A sheet of MoAsF (R3m) (1 layer) was studied in LDA (remark: doubtful), where its ionization energy equals 6.02 eV.
the orthorhombic Hg2SSe (110) surface (Pmc21) (3.7 Å slab) was studied in PBEsol, where its ionization energy equals 5.32 eV.
the trigonal MgHgZnS3 (11-20) surface (P3m1) (4.0 Å slab) was studied in PBEsol, where its ionization energy equals 6.35 eV.
In the lab, CdS (P63mc) shows an ionisation energy of 7.26 eV (photoemission). the wurtzite CdS (10-10) surface (10.7 Å slab) was studied in PBEsol, where its ionization energy equals 5.92 eV.
the monoclinic InGaAlN3 (100) surface (P21) (4.9 Å slab) was studied in revPBE+D3(BJ), where its ionization energy equals 4.77 eV.
the monoclinic CsGeBr2Cl (010) surface (Cm) (16.0 Å slab) was studied in r²SCAN, where its ionization energy equals 5.80 eV.
Within PBEsol, the (110) surface of InN (F-43m) (10.6 Å film) is found to have an ionization energy of 5.29 eV.
Within r²SCAN, the rhombohedral GaAl3As3Bi (11-20) surface (R3m) (10.3 Å slab) is found to have an ionization energy of 4.88 eV.
Within PBE, a sheet of orthorhombic Ge2NCl (Pmn21) (2 monolayers) is found to have an ionization energy of 5.28 eV.
Within r²SCAN, the (010) surface of Cd2HgSTe2 (Imm2) (8.9 Å film) is found to have an ionization energy of 5.43 eV.
Within HSE06@PBE, the (11-20) surface of GaAlN2 (P3m1) (9.5 Å film) is found to have an ionization energy of 6.71 eV.
A sheet of BN (P-6m2) (2 layers) was studied in rVV10 (remark: doubtful), where its ionization energy equals 5.90 eV.
Experimentally, HgTe (F-43m) has an ionisation energy of 5.5 eV (photoelectric threshold). the cubic HgTe (110) surface (F-43m) (13.8 Å slab) was studied in r²SCAN, where its ionization energy equals 5.08 eV.
the orthorhombic AlB2N3 (100) surface (Imm2) (6.8 Å slab) was studied in LAK, where its ionization energy equals 5.78 eV.
the rhombohedral Al2PAs (11-20) surface (R3m) (9.9 Å slab) was studied in PBE+D3, where its ionization energy equals 5.43 eV.
Within HSE06@PBE, a sheet of trigonal Ga2TeSe (P3m1) (1L) (remark: doubtful) is found to have an ionization energy of 5.79 eV.
the trigonal InGa2ScN4 (11-20) surface (P3m1) (8.4 Å slab) was studied in PBEsol, where its ionization energy equals 4.94 eV.
the orthorhombic In2Al3P4As (100) surface (Imm2) (8.0 Å slab) was studied in PBE, where its ionization energy equals 5.69 eV.
the rhombohedral NaAgClBr (11-20) surface (R3m) (4.1 Å slab) was studied in HSE06@PBE, where its ionization energy equals 6.84 eV.
the monoclinic KSbSe2 (001) surface (P2/c) (12.5 Å slab) was studied in LDA, where its ionization energy equals 5.10 eV.
Measurements on TiO2 (anatase, I41/amd) find an ionisation energy of 7.3 eV (valence band maximum relative to vacuum). the columbite TiO2 (010) surface (5.5 Å slab) was studied in PBE, where its ionization energy equals 7.37 eV.
A (100) film of HfO2 (~8 Å thick, outermost O replaced by S) was studied in PBEsol, where its ionization energy equals 6.58 eV.
Within PBEsol, a sheet of Sb2Se3 is found to have an ionization energy of 5.40 eV.
Sb at a substitutional site in a sheet of P (12.5% Sb-doped) was studied in r²SCAN (remark: doubtful), where its ionization energy equals 6.20 eV.